DFT results

AuCu₂ (space group P6₃/mmc)
functional: DFT-HSE06
density of states within about 0.4 eV of the Fermi level: 0.236 states/eV per atom

VMo₁₁ (space group Immm)
functional: r2SCAN+D3(BJ)
density of states within about 0.4 eV of the Fermi level: 0.551 states/eV per atom

PdCu5 (space group Cmmm), Zn substituting for Pd, 25% Zn
functional: HSE03
density of states within about 0.4 eV of the Fermi level: 0.229 states/eV per atom

HfZrTaTe2Se4 (space group Cm)
functional: r2SCAN+D3(BJ)
density of states within about 0.4 eV of the Fermi level: 0.395 states/eV per atom
energy of mixing from HfZrTaTe6 and HfZrTaSe6 in the Cm structure: 15.85 meV/atom

Ba₂AgZn₄Ge₃ (space group P-4m2), neutral vacant zinc site (site 1 of 3), supercell size: 40 atoms
functional: DFT-r2SCAN
density of states within about 0.4 eV of the Fermi level: 0.358 states/eV per atom

Fe3Sn2Ge (space group P6/mmm)
functional: WC
remark: not the ground state
density of states within about 0.4 eV of the Fermi level: 0.869 states/eV per atom
spin polarisation near the Fermi level: -27.96 %
largest spin moment on one atom: 1.926 μB

Sr₂FeO₃Cl (space group P4/nmm)
functional: LDA+U
density of states within about 0.4 eV of the Fermi level: 0.018 states/eV per atom
largest spin moment on one atom: 4.103 μB
experiment: ordered moment = 3.93 μB (for Fe, at 4 K, by neutron diffraction, on a powder)

Nb6MnRh (space group Pm-3), neutral Rh vacancy, 32-atom cell
functional: r2SCAN+rVV10
density of states within about 0.4 eV of the Fermi level: 0.969 states/eV per atom

Ba₂Pt₆SnGe (space group C2/m), neutral interstitial platinum, supercell size: 30 atoms
functional: r2SCAN+SOC
density of states within about 0.4 eV of the Fermi level: 0.375 states/eV per atom

Mn2FeCo (space group Cm)
functional: DFT-r2SCAN
density of states within about 0.4 eV of the Fermi level: 1.218 states/eV per atom

CoAuCuSn₃ (space group P-3m1), substitutional iron impurity at the copper site, 1 of 6 replaced
functional: DFT (LDA)
density of states within about 0.4 eV of the Fermi level: 0.574 states/eV per atom
largest spin moment on one atom: 1.748 μB

Cr₃Al₄ (space group I4/mmm)
functional: rVV10
density of states within about 0.4 eV of the Fermi level: 0.551 states/eV per atom
spin polarisation near the Fermi level: -5.74 %
largest spin moment on one atom: 1.898 μB

SrMg₆Au₄ (space group P-6m2), neutral vacant gold site (9-fold site), supercell size: 33 atoms
functional: rev-vdW-DF2
density of states within about 0.4 eV of the Fermi level: 0.429 states/eV per atom

LaRh₃ (space group C2/m), substitutional platinum impurity at the rhodium site (site 3 of 3), 1 of 27 replaced
functional: SOGGA
density of states within about 0.4 eV of the Fermi level: 1.016 states/eV per atom

Ti3Co2Ga3 (space group P31m)
functional: DFT (LDA)
density of states within about 0.4 eV of the Fermi level: 0.603 states/eV per atom

Ba₄GeP (space group P4/mmm), neutral vacant phosphorus site, supercell size: 24 atoms
functional: r2SCAN+SOC
remark: doubtful: the average over energy may be far from the value at the Fermi level itself, and can even change the other way
density of states within about 0.4 eV of the Fermi level: 0.633 states/eV per atom